First-principles data

| compound | space group | case | theory | remark | mean atomic volume [Å^3/atom] | experiment |
|---|---|---|---|---|---|---|
| zinc-blende CdTe | F-43m, cubic | - | r2SCAN meta-GGA | - | 35.3 | volume 34.01 Å³/atom (diffraction) |
| PtTaS2Se2 | C2/m, monoclinic | - | r2SCAN+D3(BJ) | - | 21.1 | - |
| copper silver molybdenum telluride CuAg3Mo2Te8 | F222, orthorhombic | +1% biaxial strain in the (010) plane | rev-vdW-DF2 | - | 30.9 | - |
| tantalum titanium oxide TaTi3O8 | R-3, rhombohedral | - | MACE-MPA-0 (machine-learned potential) | - | 10.1 | - |
| Mo4Ir | I4/m | - | DFT-LDA | - | 14.9 | - |
| C | C2/m | +0.5% uniaxial strain along [100] | MACE-MPA-0 (machine-learned potential) | - | 6.1 | unstrained C (Fd-3m): volume 5.67 Å³/atom (293 K, diffraction) |
| ZrZnPbAl | Pmmm | -2.4% biaxial strain in the (001) plane | GAM | - | 19.3 | - |
| ordered SrNiSn0.5Si1.5 | Cm, monoclinic | -1.5% uniaxial strain along [100] | r2SCAN meta-GGA | - | 19.6 | - |
| Zr-Pd-In compound ZrPd2In | P4/mmm, tetragonal | - | DFT (PBEsol) | - | 18.0 | - |
| beta-Be3N2 | - | -1.5% biaxial strain in the (0001) plane | rMS-RPBEl | - | 6.8 | unstrained Be3N2 (Ia-3): volume 6.75 Å³/atom (diffraction) |
| Mn2AlB2 MAB phase | - | - | PET-OMat-S (machine-learned potential) | - | 9.0 | volume 9.35 Å³/atom (diffraction) |
| ZnHg2S2Se | C2 | - | r2SCAN meta-GGA | doubtful: it relaxed to a cell whose proportions differ from the given one's by over 8% | 23.9 | - |
| LiRuNiGa | F-43m | - | r2SCAN meta-GGA | - | 12.1 | - |
| U-Fe-In compound UFe2In | Fm-3m, cubic | - | DFT-LDA | - | 15.2 | - |
| ScSbLa2O6 | R3, rhombohedral | - | MACE-MPA-0 (machine-learned potential) | - | 15.2 | - |
| HfCr3Al2C2 | P3m1 | - | MS-PBEl | - | 12.3 | - |